First-principles data

At the r2SCAN level, stannite Cu2CdSnSe4 (space group I-42m) shows a length of lattice vector a of 5.853 angstrom and a c-axis lattice parameter of 11.467 angstrom. In the lab, Cu2CdSnSe4 (I-42m) shows a = 5.832 Å (tetragonal).
According to PBE0, GdSi (space group Pnma) has a length of lattice vector a of 7.955 angstrom, a unit-cell parameter b of 3.873 angstrom and a c-axis lattice parameter of 5.774 angstrom. Measurements on it find a = 7.973, b = 3.858, c = 5.753 Å (diffraction, on the paper's own axes).